Calculated properties

optPBE-vdW gives rhombohedral zinc tin trioxide [R3m] an energy of formation of -1.6 eV/atom.
r2SCAN meta-GGA predicts that orthorhombic Tl$_2$LiAgIBrCl$_2$ [Pmm2] has an energy of formation of -1.1 eV/atom.
PET-OMAD-S (machine-learned potential) gives orthorhombic Ca$_2$Nb$_4$IrPt$_3$ [Amm2] (remark: doubtful: it relaxed to a cell whose proportions differ from the given one's by over 8%) an energy of formation of -0.4 eV/atom.
DFT (PBEsol) gives orthorhombic gadolinium(III) fluoride an energy of formation of -4.1 eV/atom. In experiments on it, the formation enthalpy is -1699 kJ/mol (298.15 K, calorimetry).
DFT (PBEsol) gives Mg3Y2LuIr2Au [Amm2] an energy of formation of -0.7 eV/atom.
HSE06 hybrid DFT gives orthorhombic Sr$_8$MgIn$_2$ [Immm] (remark: doubtful: it includes the strain energy of another functional's geometry) an energy of formation of -0.2 eV/atom.
SevenNet-0 (machine-learned potential) predicts that monoclinic NbSn$_2$S$_4$Se$_2$ [C2/m] (remark: doubtful: it includes the strain energy of another functional's geometry) has an energy of formation of -0.5 eV/atom.
MS1 gives tetragonal Mg$_2$GePbP$_4$ [I$\bar{4}$] an energy of formation of -0.3 eV/atom.
AM05 predicts that monoclinic Ti$_5$Zn$_2$Ga$_5$ [C2/m] (remark: doubtful: it includes the strain energy of another functional's geometry) has an energy of formation of -0.4 eV/atom.
r2SCAN+rVV10 predicts that a nanosheet of orthorhombic TaNi$_2$Te$_2$ [Pnma] (1 layer thick) has an energy of formation of -0.3 eV/atom.
DFT (PBEsol) gives Nb4GeC2Sb [P-6m2] an energy of formation of -0.6 eV/atom.
r2SCAN+rVV10 predicts that orthorhombic In$_3$Al$_2$N$_2$P$_3$ [Imm2] has an energy of formation of -0.4 eV/atom.
r2SCAN+rVV10 predicts that cubic VCrMnGe [F$\bar{4}$3m] (remark: doubtful: it includes the strain energy of another functional's geometry) has an energy of formation of -0.2 eV/atom.
OFR2 predicts that Sc2Ge2Se5 [Cm] (remark: doubtful: it includes the strain energy of another functional's geometry) has an energy of formation of -1.1 eV/atom.
DFT (PBEsol) gives Co3CuAl4 [P2/m] an energy of formation of -0.4 eV/atom.
DFT (PBEsol) predicts that CaZnO2 [Pmmn] has an energy of formation of -2.2 eV/atom.
r2SCAN meta-GGA predicts that Cs2GeBr4ClI [I4mm] has an energy of formation of -1.4 eV/atom.
r2SCAN meta-GGA gives trigonal SrGaSiH [P3m1] an energy of formation of -0.5 eV/atom.
vdW-DF2 predicts that triclinic CuInTeS [P1] has an energy of formation of -0.4 eV/atom.
vdW-DF-cx predicts that Ag4Cu5 [P3m1] has an energy of formation of 0.1 eV/atom.
r2SCAN meta-GGA gives Cr4N [Fdd2] an energy of formation of 0.1 eV/atom.
DFT-LDA gives orthorhombic BaInAs [Pnma] (remark: doubtful: it includes the strain energy of another functional's geometry) an energy of formation of -0.8 eV/atom.
PET-OMat-S (machine-learned potential) predicts that hexagonal ScPd$_2$Ga [P6$_3$/mmc] has an energy of formation of -0.8 eV/atom.
r2SCAN+D3(BJ) gives monoclinic In$_7$GaSe$_8$ [Cm] an energy of formation of -0.7 eV/atom.
RPA@r2SCAN gives cubic Sr$_2$CoVO$_6$ [Fm$\bar{3}$m] (remark: doubtful: it includes the strain energy of another functional's geometry) an energy of formation of -2.5 eV/atom.
MACE-MPA-0 (machine-learned potential) gives tetragonal Pt$_8$In [I4/mmm] an energy of formation of -0.2 eV/atom.
r2SCAN meta-GGA gives orthorhombic Ag$_2$In$_3$Sn$_3$ [C222] an energy of formation of 0.1 eV/atom.
DFT (PBEsol) predicts that tetragonal HfMoSb [I4/mmm] has an energy of formation of -0.3 eV/atom.
DFT (PBEsol) predicts that orthorhombic Mn$_6$Fe$_2$Co$_3$Ge [Amm2] has an energy of formation of 0.0 eV/atom.
SCAN+rVV10 predicts that orthorhombic YAsS [Pnma] (remark: doubtful: it includes the strain energy of another functional's geometry) has an energy of formation of -1.9 eV/atom.
vdW-DF3-opt1 predicts that tetragonal WIr$_8$ [I4/mmm] (remark: doubtful: it includes the strain energy of another functional's geometry) has an energy of formation of -0.2 eV/atom.
r2SCAN meta-GGA gives ScPtGaAl [Cmc21] an energy of formation of -1.0 eV/atom.